Computed values

BeZnO2(110) surface in I-42d, 7.6 Å film; MACE-MPA-0 (machine-learned potential); γ_surf 1.18 J/m^2
zinc-blende SnC in F-43m, Ga substituting for Sn, 1 in 16; PBE+D3(BJ) (remark: doubtful: it includes the strain energy of another functional's geometry); ΔE_sub 0.23 eV
Co, slab cut parallel to the (0001) plane, about 8 Å thick, with Cu for the outermost Co; r2SCAN; density of states within about 0.2 eV of the Fermi energy 0.484 states/eV per atom; spin polarisation in the vicinity of the Fermi level -39.12 %; maximum site-projected spin moment 1.825 μB
InGa3P4 in P3m1, (11-20) surface, 4.0 Å film; PBE; ionization potential 5.73 eV
InGaZnO4 in R3m, Ga_In⁰ center, 28-atom cell; PBE; calculated largest eigenvalue gap in the neighborhood of the Fermi level 1.212 eV; calculated HOMO-LUMO gap 1.212 eV; vs experiment: undoped InGaZnO4 (R-3m): band gap 3.27 eV (powder, optical gap)
HfNbCN(11-20) surface in R3m, 4.8 Å film; PBE; density of states within about 0.2 eV of the Fermi energy 0.420 states/eV per atom
Mg5ZnS6 in Cmmm, V_Mg⁰ center (site 2 of 3), 24-atom cell; PBEsol; mean outward displacement of first-shell atoms from the defect site 0.039 Å; max. displacement of host atoms 0.093 Å
Ni2CuZn in Fm-3m, (110) surface, 8.0 Å film; LDA (remark: doubtful: it includes the strain energy of another functional's geometry); γ_surf 2.18 J/m^2